Simulation summary

BaPtZn2Si (space group I4mm) | r²SCAN | density of states within about 0.2 eV of the Fermi level: 0.382 states/eV per atom | Drude plasma energy (mean over directions): 4.505 eV | Drude plasma energy (in the basal plane): 4.119 eV | Drude plasma energy (along c): 5.192 eV | resistivity times mean free path, ρλ (mean over directions): 17.68 10⁻¹⁶ Ω m² | resistivity times mean free path, ρλ (in the basal plane): 18.13 10⁻¹⁶ Ω m²
VFeCoGa (space group F-43m), +1.6% (001) biaxial strain | PBEsol+SOC | density of states within about 0.2 eV of the Fermi level: 0.785 states/eV per atom | largest spin moment on one atom: 0.556 μB | largest orbital moment on one atom, in size: 0.013 μB
gamma′-Ni3Al, +1.6% (001) biaxial strain | WC | density of states within about 0.2 eV of the Fermi level: 1.095 states/eV per atom | mean Fermi velocity: 2.141 10⁵ m/s | spin polarisation near the Fermi level: -17.60 % | largest spin moment on one atom: 0.144 μB; vs observed: unstrained Ni3Al (cubic Cu3Au type (L1_2), Pm-3m): ordered moment 0.075 μB (for Ni, magnetisation)
RuAl3 (space group Pm-3n) | SCAN | density of states within about 0.2 eV of the Fermi level: 0.343 states/eV per atom
Ru2Si (space group Fm-3m) | LDA | density of states within about 0.2 eV of the Fermi level: 1.068 states/eV per atom | mean Fermi velocity: 5.131 10⁵ m/s
Ir2In3 (space group P-3m1) | vdW-DF-C09 | density of states within about 0.2 eV of the Fermi level: 0.597 states/eV per atom
Nb2Mn3Ge (space group R-3m) | HISS | density of states within about 0.2 eV of the Fermi level: 0.392 states/eV per atom | spin polarisation near the Fermi level: -3.68 % | largest spin moment on one atom: 4.189 μB
La2Ag4ZnIn3 (space group Amm2), [100]–[010] shear strain: +6.75% | HSE12 | density of states within about 0.2 eV of the Fermi level: 0.491 states/eV per atom | energy relative to the unstrained cell: 12.97 meV/atom | shear stress: 2.291 GPa
PdAlO2 (space group P63/mmc), on the lattice of PdGaO2 | r²SCAN | density of states within about 0.2 eV of the Fermi level: 0.126 states/eV per atom
Ta6GaSb (space group Pm-3) | HSE | density of states within about 0.2 eV of the Fermi level: 0.882 states/eV per atom
ZrSe (space group P4/nmm), lattice fixed to that of ZrS | GGA-PBEsol | density of states within about 0.2 eV of the Fermi level: 0.638 states/eV per atom
La3AlO (space group Pm-3m), [110]–[001] shear strain: +3.38% | PBEsol+D3(BJ) | density of states within about 0.2 eV of the Fermi level: 0.612 states/eV per atom | energy relative to the unstrained cell: 2.854 meV/atom | shear stress: 1.202 GPa